C12H12O4 [C2/m]; DD-r²SCANH; calculated band gap Eg 8.1 eV
CsY2H7 [Cmmm]; GGA-PBEsol; calculated band gap Eg 2.0 eV
MgPt2Al [P4/mmm], -0.5% uniaxial strain along [001]; GGA-PBEsol; calculated band gap Eg 0.0 eV
TiSi (titanium monosilicide) [Cmmm], +1.5% axial strain in the [001] direction; HSE06; calculated band gap Eg 0.0 eV; vs experiment: unstrained TiSi (Pnma): band gap = 0 eV (metallic, no gap)
LaAgW2O8 (silver lanthanum tungstate) [I-4], +1% axial strain in the [110] direction; r²SCAN; calculated band gap Eg 3.2 eV
Ti2Sn [P63/mmc], +3% axial strain in the [11-20] direction; rMS-RPBEl; calculated band gap Eg 0.0 eV
In7NAs6 [R3m]; HSE06; calculated band gap Eg 0.0 eV
ordered Ge1.5Si1.5N4 [R3]; GW (G0W0@r²SCAN); calculated band gap Eg 5.0 eV
ZrGaNi6 [P4/mmm]; MN15-L; calculated band gap Eg 0.0 eV
CsMg3ZnPAs2 [Pmm2]; TASK; calculated band gap Eg 2.2 eV
Ti2ZrMoSe8 [P2/m]; rVV10; calculated band gap Eg 0.0 eV
Co3Pt5 [P4/mmm]; BEEF-vdW; calculated band gap Eg 0.0 eV
RhLi7 [Fm-3m]; rSCAN; calculated band gap Eg 0.0 eV
HfPd2In [P4/mmm], (001) in-plane biaxial strain of +1.6%, no out-of-plane cell relaxation; HSEsol+SOC; calculated band gap Eg 0.0 eV; vs experiment: unstrained HfPd2In (Heusler, Fm-3m): band gap = 0 eV (a metal, no gap)
MgPb3TeS2Se [P1], at 1.5 GPa; HSE06; calculated band gap Eg 0.9 eV
Cd3PCl3 [Pm], in the Cd3AsCl3 lattice; r²SCAN+D4; calculated band gap Eg 1.7 eV; vs experiment: unstrained Cd3PCl3 (phase not stated): optical gap = 2.7 eV (UV-visible absorption)
K5AgO2Se [P4/mmm], +1% axial strain in the [001] direction; PBEsol+D3; calculated band gap Eg 1.6 eV
CdLa2MnO6 [R3], R3 site ordering, fraction of unlike pairs = 71%; HISS; calculated band gap Eg 4.5 eV
SrPbCr2O8 [I-4m2], on the lattice of SrCaCr2O8; HSE06; calculated band gap Eg 3.5 eV
ordered Sn0.5Ge1.5C5 [R3m]; HSE06; calculated band gap Eg 0.0 eV
Rb2MgCdF6 [Fm-3m]; TPSSh; calculated band gap Eg 6.5 eV
C4H12F4O2Se2Sn2 [P-1]; rVV10; calculated band gap Eg 3.4 eV
Cu2ZnO4 [Fd-3m]; LAK; calculated band gap Eg 0.6 eV
CuAgCdSiSe2Te2 [Aem2]; HLE17; calculated band gap Eg 0.7 eV
Ge4SSe2Te [P2/m], under 1.5 GPa pressure; HSE03; calculated band gap Eg 0.0 eV
C34H44 [P-1], under 1 GPa pressure; r²SCAN+D4; calculated band gap Eg 1.6 eV
Rb2PdPtO4 [C2], C2 site ordering; WC; calculated band gap Eg 0.0 eV
GeSb (germanium antimonide) [Pmna]; HSE06; calculated band gap Eg 0.0 eV
CaFe2Si2 [I4/mmm], -1% uniaxial strain along [001]; r²SCAN; calculated band gap Eg 0.0 eV
VHf4S4Se6 [P3m1]; LDA; calculated band gap Eg 0.0 eV
C20H28Br2O4 [P21/c], under 2 GPa pressure; HSE06+D3; calculated band gap Eg 4.9 eV
FeSi-type RuSi [P213], +1.5% biaxial strain in the (111) plane; HSE06; calculated band gap Eg 0.7 eV; vs experiment: unstrained RuSi (P213): band gap = 0.26 eV (electrical transport)